First-principles data

α-Ta2C (P-3m1); BEEF-vdW; average volume per atom: 14 Å^3/atom [measured: volume 13.77 Å³/atom (293 K, diffraction)]
2D layered perovskite Cs3Sb2I9; DFT (PBE); E_form: -0.9 eV atom⁻¹
beta-PbO2 (P42/mnm); DFT (PBEsol); unit-cell parameter a: 4.998 Å; lattice parameter c: 3.409 Å [measured: a = 4.941, c = 3.374 Å (plattnerite)]
Ti3O5(OH)2 (C2/m); DFT (PBE); E_form: -2.5 eV atom⁻¹
CdCl2-type NiI2, on the r2SCAN+rVV10 structure; HSE06 hybrid DFT (remark: on the structure from r²SCAN+rVV10, of the electrons alone, at long wavelengths); index of refraction: 2.37; double refraction: 0.322
B2 ZrRu; SCAN; total magnetic moment per atom: 0.0 Bohr magnetons per atom
FeAl2O4 (Fd-3m); DFT (PBE); unit-cell parameter a: 8.210 Å [measured: a = 8.12 Å (H1_1 (spinel type), diffraction)]
Rb2CuVS4 (Fddd); optB88-vdW; unit-cell parameter a: 5.448 Å; b-axis length: 13.255 Å; lattice parameter c: 23.239 Å [measured: a = 5.448, b = 13.31, c = 23.431 Å (X-ray diffraction, on the paper's own axes)]
Co2TiGa (Fm-3m); r2SCAN+D3; unit-cell parameter a: 5.784 Å [measured: a = 5.85 Å (Heusler)]
BaAl4Se7 (Pc); BLYP; average volume per atom: 30 Å^3/atom [measured: volume 25.32 Å³/atom (93 K, diffraction)]
skutterudite CoAs3 (Im-3); LAK; bulk elastic modulus: 102 GPa [measured: bulk modulus 101 GPa (skutterudite)]
tetragonal BaMoO4; HSEsol; bulk elastic modulus: 66 GPa [measured: bulk modulus 56 GPa (scheelite, high-pressure synchrotron powder X-ray diffraction)]